DFT results

With r²SCAN, we obtain for Al₃In₂P₂Sb₃ [R3m] (at 0.5 GPa) a cell volume per atom of 27.6 Å3/atom.
Calculations on Ba2SeH2 [P-3m1] (at 4 GPa) with mBEEF yield a cell volume per atom of 25.2 Å3/atom.
With DFT-LDA, we obtain for BiSb3P4S4 [P1] a cell volume per atom of 24.1 Å3/atom.
With r2SCAN-L, we obtain for L10 PtV (+2% uniaxial strain along [001]) a cell volume per atom of 14.4 Å3/atom. Measurements on unstrained PtV (P4/mmm) find a volume of 14.08 Å³/atom (diffraction).
With r2SCAN+SOC, we obtain for VWCN [P3m1] a cell volume per atom of 9.6 Å3/atom.
Calculations on Ga2Al3N5 [R3m] (-1.2% biaxial strain in the (0001) plane) with PET-OMAD-S (machine-learned potential) yield a cell volume per atom of 10.6 Å3/atom.
With PET-MAD-S 1.6 (machine-learned potential), we obtain for ZrIn₂F₆ [C2/m] (+1% uniaxial strain along [100]) a cell volume per atom of 19.5 Å3/atom.
With r²SCAN, we obtain for Ga₃AlIn₂Sb₆ [P1] a cell volume per atom of 30.9 Å3/atom.